2H-gallium phosphide, [0001] axis strained uniaxially by -1.6%; HSE06@PBE; theoretical smallest direct gap: 2.000 eV; vs experiment: GaP (P63mc): band gap = 2.19 eV (nanostructure, film, 10 K, photoluminescence excitation)
ordered Hf0.25Ti0.75O2 in P2/m; DFT (PBE); hole mass (harmonic mean over directions): 2.192 m_e
Ga2Al2Se3S in P3m1, at 1.5 GPa; DFT-LDA; theoretical band gap: 0.72 eV
MgHfOs2C4 in P4mm; PET-OMat-S (machine-learned potential); elastic constant C44: 30.53 GPa
ordered In0.5Ga0.5Se in P-3m1; PET-OMAD-S+D3(BJ) (machine-learned potential); shear modulus (Hill average): 18.29 GPa; Young's modulus (Hill average): 46.84 GPa; elastic constant C11: 77.00 GPa; elastic constant C12: 28.31 GPa; elastic constant C13: 15.97 GPa; elastic constant C33: 54.06 GPa
Al4TeSe2S in P3m1; r2SCAN meta-GGA (remark: doubtful: it includes the strain energy of another functional's geometry); formation energy: -0.74 eV/atom
rock-salt lithium hydride, biaxially strained by +2% in the (001) plane; DFT (PBEsol) (remark: without LO-TO splitting); highest zone-center phonon frequency: 677 cm-1; vs experiment: unstrained LiH (Fm-3m): highest zone-centre phonon = 590.4 cm⁻¹ (zone-centre TO phonon)
GeZrO4 in Pc, lattice parameters set to HfZrO4 values; RPBE; mean electron effective mass: 0.97 m_e
Lu2Si2O7 (lutetium pyrosilicate) in C2/m, biaxially strained by +2% in the (001) plane; DFT (PBE) (remark: doubtful); hole mass (harmonic mean over directions): 2.071 m_e; energy relative to the unstrained cell: 6.532 meV/atom
face-centered cubic niobium; r2SCAN meta-GGA (remark: doubtful); density of states within about 0.2 eV of the Fermi level: 1.365 states/eV per atom
Ba2HfTiO6 in P4/mmm; DFT-LDA (remark: doubtful: the cells may differ in a second way, such as a distortion that only some of them made, so their differences needn't come from the stated change); volume: 13.2 Å³/atom
PtNi3SiGe3 in Pm, -3.6% biaxial strain in the (001) plane; PET-OMat-S (machine-learned potential); volume: 13.8 Å³/atom